Simulation summary

Calculations on monoclinic CuCdSe2O6 in P2_1/c with r2SCAN+U yield a lattice parameter along the a axis of 7.512 Å, a length of lattice vector b of 10.457 Å, a c lattice constant of 7.289 Å and an angle between the a and c axes of 93.83 deg. Calculations on CdI2-type magnesium diiodide in P-3m1 with optB86b-vdW yield a lattice parameter along the a axis of 4.158 Å and a c lattice constant of 6.854 Å. Experimentally, it has a = 4.14 Å (CdI2 type). Calculations on zinc-blende boron monophosphide in F-43m with PBE+D3 yield a volume of 11.4 Å^3/atom. In the lab, BP (F-43m) shows a volume of 11.68 Å³/atom (diffraction). Calculations on TaNi3 in P21/m with r2SCANh yield a volume of 11.9 Å^3/atom. Experiment gives TaNi3 (Pmmn) a volume of 12.22 Å³/atom (diffraction). Calculations on δ′-Al3Li in Pm-3m with BEEF-vdW yield a lattice parameter along the a axis of 4.009 Å. Experimentally, Al3Li (Pm-3m) has a = 4.01 Å (δ' (L1_2), precipitate in Al-Li alloys). With vdW-DF2, we obtain for CoBr2 in P-3m1 a bulk elastic modulus of 22 GPa. Experiment gives it a bulk modulus of 24.9 GPa. With MS2, we obtain for cerussite (lead(II) carbonate) a volume of 13.4 Å^3/atom. In the lab, it shows a volume of 13.54 Å³/atom (diffraction). With vdW-DF-cx, we obtain for NaCl-type ytterbium(II) selenide a volume of 23.8 Å^3/atom. Experiment gives it a volume of 22.67 Å³/atom (diffraction). With PBE+D3, we obtain for 9R-BaRuO3 in R-3m (remark: without LO-TO splitting) a highest optical phonon frequency at Γ of 632 cm⁻¹. As measured, it has a highest zone-centre phonon of 625 cm⁻¹ (9-layer polytype, single crystal, 300 K, Raman scattering). With revPBE+D3, we obtain for spessartine (Al2Mn3Si3O12) (remark: D3 may have made this false) an effective isotropic shear modulus μ of 86.0 GPa, a Young's modulus (isotropic average) of 220 GPa, an aggregate Poisson's ratio of 0.279, an elastic stiffness coefficient c11 of 285 GPa, an elastic stiffness coefficient c12 of 106 GPa and an elastic stiffness coefficient c13 of 106 GPa. In the lab, Al2Mn3Si3O12 (Ia-3d) shows a shear modulus of 96.3 GPa (Brillouin scattering), a Poisson's ratio of 0.274 (garnet, 298 K, Hill average from single-crystal constants, resonance), a C11 of 309.5 GPa (spessartite, garnet, single crystal, 298 K, 95 mol% spessartite) and a C12 of 114 GPa (295 K, Brillouin scattering). With DFT (r2SCAN), we obtain for orthorhombic Al2Fe3Si4 in Cmcm a spin magnetic moment of Fe of 0.00 Bohr magnetons. With G₀W₀@r2SCAN, we obtain for cubic scandium sesquioxide (r²SCAN-relaxed geometry) a computed bandgap of 6.50 eV. In the lab, Sc2O3 (Ia-3) shows a band gap of 6.3 eV. Calculations on rock-salt baria with B3LYP yield an elastic stiffness coefficient c33 of 116 GPa, an elastic stiffness coefficient c44 of 38.9 GPa and an elastic stiffness coefficient c66 of 38.9 GPa. Measurements on it find a C44 of 33.68 GPa (rock salt, 298 K). Calculations on NbSbO4 in Pna21 with BLYP yield an enthalpy of formation of -2.21 eV per atom. Calculations on cristobalite-type BPO4 in I-4 (on the r2SCAN structure) with r2SCAN with independent particles and r2SCAN's gap, at long wavelengths yield a refractive index of 1.61 and an optical birefringence of 0.0134. Experimentally, BPO4 (I-4) has a refractive index of 1.597 (high-cristobalite type, at 589 nm, mean index) and a size of the birefringence of 0.0056 (at 589 nm). With optB88-vdW, we obtain for rutile magnesium difluoride a computed bandgap of 7.06 eV. Experimentally, it has a band gap of 12.0 eV.